Calculated properties

## Mg4Pd3AuAl2 in C2
PBEsol results
formation enthalpy: -0.61 eV atom⁻¹

## MgCd2HgSe4 in I-42m
PET-OMAD-S (machine-learned potential) results
C44: 20.66 GPa
Poisson's ratio (Voigt–Reuss–Hill average): 0.370
longitudinal wave velocity of the polycrystalline aggregate: 3.442 km s⁻¹
transverse elastic wave velocity in the polycrystal: 1.563 km s⁻¹
θD from the mean sound velocity: 173.3 K

## TiHfWC3 in Imm2
PBEsol results
compression modulus: 303 GPa

## Cs4CdHgBr2 in Amm2
AM05 results
density of electronic states g(E) within roughly 0.4 eV on either side of the Fermi level: 0.406 states/eV per atom

## CoAg5 in Cmmm
EAM (force field) results
remark: not the ground state
V/N: 16.1 Å³/atom

## BaCaZn2Ge2 in P-3m1
PET-OMAD-S (machine-learned potential) results
remark: without LO-TO splitting
highest optical phonon frequency at Γ: 217 cm-1

## ordered Rb0.5K0.5Se3 in C2/m
HSE06 results
V/N: 34.6 Å³/atom

## Li2CdSiTe4 in I-42m
MS1 results
formation enthalpy: -0.56 eV atom⁻¹

## In6WO12 in R-3, -3.6% uniaxial strain along [0001]
r²SCAN results
unit-cell parameter a: 9.640 Å
lattice parameter c: 8.628 Å
mass density: 7.639 g/cm^3
nearest-neighbor distance averaged over all atoms: 2.026 Å
shortest In–neighbor distance in the first coordination shell: 2.088 Å
first-shell In bond distance (max.): 2.302 Å
observed: unstrained In6WO12 (R-3): a = 9.494, c = 8.952 Å

## CrSiTe3 in R-3, +0.8% uniaxial strain along [1-100]
r²SCAN+D3(BJ) results
maximum site-projected spin moment: 3.320 Bohr magnetons
E(ε) − E(0): 0.502 meV/atom
stress along the uniaxial loading direction (positive for tension): 0.726 GPa
observed: unstrained CrSiTe3 (layered rhombohedral, R-3): ordered moment 2.86 μB (single crystal, for Cr, 2 K, dc magnetization)

## AgCd2AlTe4 in I-42m, -1.5% biaxial strain in the (001) plane
HSE06 results
V/N: 32.7 Å³/atom

## MgSc2Ga in P4/mmm
r²SCAN results
mass density: 3.746 g/cm^3
nearest-neighbor distance averaged over all atoms: 3.007 Å
mean bond length between the Ga site and its 12 nearest neighbours: 3.079 Å